First-principles data

PBE gives cubic cesium lead chloride a V/N of 37.8 Å3/atom. Measurements on it find a volume of 35.22 Å³/atom (diffraction).

r²SCAN+D4 predicts that Gd₃Ga₅O₁₂ garnet has a spin moment of gadolinium of 6.88 μ_B.

HSE06 predicts that rock salt ytterbium monoselenide (space group Fm3̄m) has an isotropic shear modulus of 36.5 GPa, an isotropic Young's modulus of 87.8 GPa, an isotropic transverse contraction ratio of 0.202, a single-crystal elastic constant C11 of 119 GPa, a single-crystal elastic constant C12 of 14.3 GPa and a single-crystal elastic constant C13 of 14.3 GPa.

revPBE gives monoclinic Na₂In₂GeSe₆ (space group Cc) a V/N of 32.2 Å3/atom. When it is measured, the volume is 28.33 Å³/atom (293 K, diffraction).

RPBE predicts that wakefieldite (yttrium orthovanadate) has a V/N of 14.0 Å3/atom. As measured, it has a volume of 13.28 Å³/atom (diffraction).

HSEsol gives monoclinic BaSnS₂ (space group P2₁/c) a calculated minimum direct band gap of 2.36 eV. As measured, it has a band gap of 2.4 eV (monoclinic).

PBE+D3 gives mullite-type Bi₂Ga₄O₉ a unit cell dimension a of 7.959 angstrom, a unit-cell parameter b of 8.387 angstrom and a c-axis length of 5.959 angstrom. As measured, Bi2Ga4O9 (Pbam) has a = 7.93, b = 8.31, c = 5.92 Å (diffraction, on the paper's own axes).

LDA gives rock salt barium selenide a V/N of 34.0 Å3/atom. Experimentally, it has a volume of 35.94 Å³/atom (diffraction).

AM05 gives monoclinic tantalum tetrachloride (space group C2/m) (remark: it relaxed far from the starting structure) a V/N of 56.6 Å3/atom. When TaCl4 (C2/m) is measured, the volume is 24.57 Å³/atom (diffraction).

r2SCAN gives Ag2MoO4 (space group Fd-3m) a total (electronic + ionic) dielectric constant of 10.0. Experiment gives it a static permittivity of 8.08 (ceramic, microwave, sintered at 450 C).

G₀W₀@HSE06 gives CdCl2-type cobalt chloride (space group R3̄m) (at the r2SCAN+U+rVV10 geometry) a calculated minimum direct band gap of 5.66 eV. As measured, it has an optical gap of 3.35 eV (single crystal, charge-transfer absorption edge).

vdW-DF3-opt2 gives cubic AuGa₂ (space group Fm3̄m) an isotropic shear modulus of 16.5 GPa, an isotropic Young's modulus of 46.0 GPa, an isotropic transverse contraction ratio of 0.392, a single-crystal elastic constant C11 of 85.2 GPa, a single-crystal elastic constant C12 of 63.7 GPa and a single-crystal elastic constant C13 of 63.7 GPa.

optB88-vdW predicts that tetragonal BiOCl (space group P4/nmm) has a unit cell dimension a of 3.926 angstrom and a c-axis length of 7.429 angstrom. Experiment gives it a = 3.891, c = 7.369 Å (tetragonal).

r²SCAN0 gives K3Nb2AsSe11 (space group Cc) a unit cell dimension a of 15.037 angstrom, a unit-cell parameter b of 13.174 angstrom, a c-axis length of 10.047 angstrom and a β angle of 100.15 °.

r²SCAN+D4 predicts that Cu2ZnSnS4 (space group I-4) has a V/N of 19.6 Å3/atom. Experiment gives Cu2ZnSnS4 (I-4) a volume of 20.02 Å³/atom (293 K, diffraction).

AM05 predicts that Rh (space group Fm-3m) has a longitudinal elastic wave velocity of 6.49 km s⁻¹, a shear wave velocity of 3.73 km s⁻¹ and a Debye temp. of 517 K. Measurements on it find a longitudinal speed of sound of 6190 m/s (fcc, 293 K), a transverse speed of sound of 3470 m/s, or 3.47 km/s and a Debye temperature of 480 K (fcc).

vdW-DF2 predicts that monoclinic CaSnSiO₅ (space group C2/c) has a unit cell dimension a of 6.845 angstrom, a unit-cell parameter b of 9.109 angstrom, a c-axis length of 7.318 angstrom and a β angle of 113.57 °. Experiment gives it a = 6.668 Å (X-ray diffraction, on the paper's own axes).

PBE+D3 gives zinc blende indium antimonide a single-crystal elastic constant C33 of 58.7 GPa, a single-crystal elastic constant C44 of 26.6 GPa and a single-crystal elastic constant C66 of 26.6 GPa. In the lab, it shows a C44 of 30.2 GPa (ZnS type, single crystal, adiabatic).

optB86b-vdW gives 9R-BaRuO3 (space group R-3m) a unit cell dimension a of 5.729 angstrom and a c-axis length of 21.629 angstrom. When it is measured, a = 5.748, c = 21.578 Å (9-layer polytype, synchrotron X-ray powder diffraction).

HSE06 predicts that zinc-blende InAs (space group F-43m) has a V/N of 28.5 Å3/atom. In experiments on it, the volume is 27.79 Å³/atom (diffraction).

rev-vdW-DF2 gives B1 gadolinium nitride a spin moment of gadolinium of 6.86 μ_B. Measurements on GdN (Fm-3m) find an ordered moment of 7 μB (film, 79.4 nm, for Gd, SQUID saturation magnetisation).

PBE gives perovskite NaOsO₃ a spin moment of osmium of 0.76 μ_B. When NaOsO3 (Pnma) is measured, the ordered moment is 1 μB (perovskite, for Os).

PBEsol predicts that zabuyelite (Li2CO3) (space group C2/c) has an electronic dielectric constant of 2.44.

r2SCAN gives eitelite Na₂Mg(CO₃)₂ a bulk modulus of 76 GPa. In experiments on it, the bulk modulus is 71.1 GPa (single crystal, synchrotron single-crystal XRD in a diamond-anvil cell to 13.7 GPa).